First-principles data

C6H4BClF3NO2 (C2/c, monoclinic) was studied in r²SCAN+D3(BJ) (remark: doubtful), where its average electron effective mass equals 6.01 m_e.
Y3TiCo8 (R3m) was studied in PET-OMat-S (machine-learned potential), where its modulus of rigidity (Hill average) equals 28.46 GPa, its VRH-averaged elastic modulus E equals 78.07 GPa, its elastic constant C11 equals 143.1 GPa, its elastic constant C12 equals 88.23 GPa, its elastic constant C13 equals 76.62 GPa and its elastic constant C33 equals 144.7 GPa.
Ag5Al2 (P-1, triclinic) was studied in PBEsol, where its mean atomic volume equals 16.2 Å³/atom.
Experiment gives NpFe2 (Fd-3m) a saturation moment per atom of 0.867 μB (cubic Laves phase (MgCu2 type), magnetization). NpFe2 (Fd-3m) was studied in PBEsol+SOC (remark: doubtful), where its net magnetization equals 0.00 μB per atom.
When AgInS2 (I-42d) at ambient pressure is measured, the band gap is 1.87 eV (300 K). Within HSE06, silver indium sulfide (AgInS2) (R-3m, rhombohedral) (external pressure of 16 GPa) is found to have a computed direct gap E_g,dir of 0.732 eV.
Within PBEsol, C2Hf3S2Ti (P-3m1, trigonal) (20% unlike-species pairs, P-3m1 ordering) is found to have an average DOS within approximately ±0.4 eV of the Fermi level of 0.228 states/eV per atom and a ΔE relative to the P3m1 configuration of -0.039 meV per atom.
In2NiO4 spinel (spin-paired calculation) was studied in r2SCAN, where its a-axis lattice constant equals 8.906 Å, its calculated density equals 6.626 g/cm3 and its average nearest-neighbor distance ⟨d_NN⟩ equals 2.050 Å.
Within PBEsol, Pd2MnGa (Fm-3m) is found to have a mean atomic volume of 14.2 Å³/atom.
Al2CaMgZn2 (P-3m1, trigonal) was studied in HSE06, where its computed band gap E_g equals 0.00 eV.
Within PBEsol+U+SOC, Cr2O5Sr2 (Pmmm, orthorhombic) (ferromagnetic (001) sheets with alternating magnetization) is found to have a largest absolute orbital contribution to an atom's magnetic moment of 0.068 μB.
CoFe6 (R-3m, rhombohedral) was studied in PBEsol, where its modulus of rigidity (Hill average) equals 100.5 GPa, its VRH-averaged elastic modulus E equals 259.8 GPa, its elastic constant C11 equals 359.2 GPa, its elastic constant C12 equals 146.3 GPa, its elastic constant C13 equals 123.8 GPa and its elastic constant C33 equals 370.9 GPa.
Within r²SCAN+D3(BJ), CTe2 (Pbcn) (+1.2% biaxial strain in the (001) plane) is found to have a mean atomic volume of 35.5 Å³/atom.
ordered Al0.25Ga0.75N (Pmm2, orthorhombic) was studied in r2SCAN, where its modulus of rigidity (Hill average) equals 115.7 GPa, its VRH-averaged elastic modulus E equals 290.8 GPa, its Hill-averaged Poisson ratio equals 0.257, its Vickers hardness (empirical model) equals 17.47 GPa and its longitudinal wave speed c_L in a polycrystal equals 8.070 km/s.
Within HSE06, ordered Mo0.5W0.5Pt2 (C2/m, monoclinic) is found to have an average DOS within approximately ±0.2 eV of the Fermi level of 0.442 states/eV per atom.
ScMn2 (Fd-3m) was studied in MACE-MPA-0 (machine-learned potential), where its enthalpy of formation equals -0.19 eV/atom.
Cu2ZnSnS3Se (Cc) (+2% biaxial strain in the (001) plane) was studied in PET-MAD-S 1.6 (machine-learned potential), where its elastic strain energy equals 5.211 meV per atom and its ⟨σ_∥⟩ (tension positive) equals 2.045 GPa.
Within PBEsol, molybdenum monoarsenide (MoAs) (Cmcm, orthorhombic) (lattice fixed to that of NbAs) is found to have a θ_D from the mean sound velocity of 311.3 K.
Within PET-MAD-S 1.6 (machine-learned potential), CsCl-type CaCd is found to have an energy relative to the Pnma phase of -49.06 meV per atom.
HfNbTaTiC4 (P-1) (-0.8% biaxial strain in the (100) plane) was studied in PBEsol, where its average DOS within approximately ±0.4 eV of the Fermi level equals 0.287 states/eV per atom, its elastic strain energy equals 2.672 meV per atom and its ⟨σ_∥⟩ (tension positive) equals -5.001 GPa.
Co3Ga (Cmcm, orthorhombic) was studied in PET-OMat-S (machine-learned potential), where its mean atomic volume equals 11.5 Å³/atom.
BrCl5Cs2Sn (I4mm, tetragonal) was studied in r2SCAN, where its average electron effective mass equals 0.57 m_e.
CdSnZn2Te4 (I-4) (+0.75% biaxial strain in the (001) plane) was studied in PBEsol, where its elastic strain energy equals 0.349 meV per atom and its ⟨σ_∥⟩ (tension positive) equals 0.238 GPa.
Hg2Mg2SSe3 (P3m1) was studied in HSE06, where its enthalpy of formation equals -0.86 eV/atom.
CaInZn3 (I4mm, tetragonal) (biaxial ε_∥ = +1%, (100) plane) was studied in PBEsol, where its average DOS within approximately ±0.2 eV of the Fermi level equals 0.428 states/eV per atom, its elastic strain energy equals 0.959 meV per atom and its ⟨σ_∥⟩ (tension positive) equals 0.715 GPa.
Within PBEsol, Cd2PbSe4Zn (Cm, monoclinic) is found to have an average electron effective mass of 0.21 m_e.
YTaN2O (Pmc21) (at 20 GPa) was studied in HSE06, where its calculated density equals 9.110 g/cm3, its average nearest-neighbor distance ⟨d_NN⟩ equals 2.004 Å, its shortest bond length from N to its first coordination sphere equals 1.904 Å, its distance from nitrogen to the furthest atom in its first coordination sphere equals 2.000 Å and its volume change equals -11.66 %.
Br3Zn (C2, monoclinic) was studied in PBEsol, where its average of the 4 shortest interatomic distances from the Zn site equals 2.411 Å.
Mo2Se6V (C2/m, monoclinic) was studied in optB88-vdW, where its net magnetization equals 0.04 μB per atom.
When SrTa4O11 (P6322) is measured, a = 6.254, c = 12.332 Å (295 K, diffraction). SrTa4O11 (P6322) was studied in r2SCAN, where its a-axis lattice constant equals 6.274 Å, its c-axis length equals 12.38 Å, its calculated density equals 7.772 g/cm3, its average nearest-neighbor distance ⟨d_NN⟩ equals 2.015 Å, its shortest bond length from Sr to its first coordination sphere equals 2.530 Å and its distance from strontium to the furthest atom in its first coordination sphere equals 2.671 Å.
Within PBEsol, AlAsIn3P3 (P3m1, trigonal) is found to have a mean atomic volume of 24.7 Å³/atom.
Within HSE06, BeMg2SeTe2 (Imm2, orthorhombic) (biaxial ε_∥ = -1.2%, (010) plane) is found to have a distance from tellurium to the furthest atom in its first coordination sphere of 2.434 Å and a strain component in the direction normal to (010) of 0.918 %.
MnRhCoAl (P-42m) was studied in LDA, where its enthalpy of formation equals -0.37 eV/atom.